## hexagonal KScTe<sub>2</sub> (space group P6<sub>3</sub>/mmc)
SevenNet-0 (machine-learned potential) results
formation enthalpy: -1.3 eV/atom

## UWN4 (space group P4/mmm), +0.5% biaxial strain in the (001) plane
r2SCAN results
softest optical mode frequency at q = 0 (negative if unstable): -459.4 cm^-1

## Ti2W3Sn (space group Cmmm)
r2SCAN results
electronic density of states near the Fermi level (within about 0.2 eV): 0.866 states/eV per atom

## tetragonal Y<sub>4</sub>ScP<sub>5</sub> (space group I4/m)
PBEsol results
electronic density of states near the Fermi level (within about 0.2 eV): 0.122 states/eV per atom

## tetragonal ZrNb<sub>2</sub>N (space group P4/nmm)
HSE12s results
calculated electronic band gap: 0.0 eV

## monoclinic SiH<sub>3</sub>F (space group P2<sub>1</sub>/c), shear strain of +2.25% between the [001] and [010] directions
HSE06+D3 results
calculated lowest direct band-gap energy E<sub>dir</sub>: 7.625 eV
strain energy E<sub>s</sub>: -0.116 meV atom⁻¹
tangential stress: 0.035 GPa

## tetragonal MgTiRh<sub>4</sub>Zn<sub>2</sub> (space group P4/mmm), shear strain of +3.6% between the [100] and [001] directions
HSE06 results
electronic density of states near the Fermi level (within about 0.2 eV): 0.292 states/eV per atom

## trigonal Mn<sub>2</sub>FePd<sub>9</sub> (space group P-3m1), in the unit cell of Mn<sub>2</sub>FeNi<sub>9</sub>
HISS results
electronic density of states near the Fermi level (within about 0.4 eV): 0.319 states/eV per atom
spin polarisation in the vicinity of the Fermi level: -52.95 %
max. atomic spin moment m<sub>s</sub>: 4.155 Bohr magnetons

## RhNi3 (space group Pmmn)
MS-B86bl results
electronic density of states near the Fermi level (within about 0.2 eV): 1.215 states/eV per atom
spin polarisation in the vicinity of the Fermi level: -64.94 %
max. atomic spin moment m<sub>s</sub>: 0.867 Bohr magnetons

## orthorhombic CdAuGa (space group Pnma)
SevenNet-l3i5 (machine-learned potential) results
shear modulus (VRH average): 5.45 GPa
Hill-averaged Young's modulus: 15.92 GPa
Poisson's ratio from the Hill-averaged bulk and shear moduli: 0.461
longitudinal wave speed c<sub>L</sub> in a polycrystal: 2.677 km s⁻¹
polycrystalline shear wave velocity: 0.720 km s⁻¹
θ<sub>D</sub>^el: 90.15 K

## rhombohedral Na<sub>4</sub>AuI<sub>5</sub> (space group R-3m)
PBEsol results
reciprocal of the direction-averaged inverse hole effective mass: 0.795 mₑ

## orthorhombic SeO<sub>2</sub> (space group Pmc2<sub>1</sub>)
HSE06+D3 results
volume per atom: 15 Å³ per atom
lab value: SeO2 (P42/mbc): volume = 14.65 Å³/atom (173 K, diffraction)

## trigonal MgPbSnTe<sub>3</sub> (space group P3m1), +3% [0001] uniaxial strain, lateral dimensions fixed
PET-OMat-S (machine-learned potential) results
strain energy E<sub>s</sub>: 5.081 meV atom⁻¹
σ<sub>uniaxial</sub> (tensile > 0): 1.662 GPa

## In2O3 (space group C2/m)
PBEsol results
volume per atom: 12 Å³ per atom
lab value: In2O3 (R-3c): volume = 12.61 Å³/atom (diffraction)

## monoclinic HfZrPtTe<sub>6</sub> (space group Cm)
rVV10 results
softest optical mode frequency at q = 0 (negative if unstable): 46.42 cm^-1

## Rb3CoH6 (space group Fm-3m)
r2SCAN results
Poisson's ratio from the Hill-averaged bulk and shear moduli: 0.242
longitudinal wave speed c<sub>L</sub> in a polycrystal: 3.699 km s⁻¹
polycrystalline shear wave velocity: 2.157 km s⁻¹
θ<sub>D</sub>^el: 286.7 K

## monoclinic CdIn<sub>2</sub>SnAs<sub>3</sub>P (space group Cm), Cm ordering, 50% unlike pairs
r2SCAN results
density ρ: 5.358 g/cm^3
mean distance to the closest neighbouring atom: 2.586 Å
a-axis length: 12.14 Å
cell length b: 8.558 Å
lattice parameter c: 8.546 Å
cell angle beta (conventional cell): 90.09 deg

## orthorhombic Cr<sub>3</sub>B<sub>4</sub> (space group Immm)
PBEsol results
electronic density of states near the Fermi level (within about 0.2 eV): 0.644 states/eV per atom

## β-AgAlO<sub>2</sub>, +0.5% axial strain in the [010] direction
r2SCAN results
absorption edge at α = 10 μm⁻¹: 4.127 eV
power reflection coefficient at 589 nm: 11.40 %
RI at 589 nm: 2.013
imaginary refractive index (589 nm): 0.104
RI at 193 nm: 2.082
imaginary refractive index (193 nm): 0.539

## trigonal Li<sub>3</sub>ScBi<sub>2</sub> (space group P-3m1)
PBEsol+SOC results
electronic density of states near the Fermi level (within about 0.2 eV): 0.221 states/eV per atom

## monoclinic TiSn<sub>2</sub>S<sub>5</sub>Se (space group Cm)
r2SCAN+D3(BJ) results
formation enthalpy: -0.8 eV/atom

## hexagonal Hf<sub>3</sub>Pd<sub>2</sub>Al<sub>3</sub> (space group P-62m), in the unit cell of Hf<sub>3</sub>Pd<sub>2</sub>In<sub>3</sub>
PBEsol results
electronic density of states near the Fermi level (within about 0.2 eV): 0.613 states/eV per atom

## CaBiAsO6 (space group P312)
PBEsol results
electron band mass: 0.41 mₑ

## HfMnPtRh (space group F-43m)
r2SCAN results
net magnetization: 1.2 μB per atom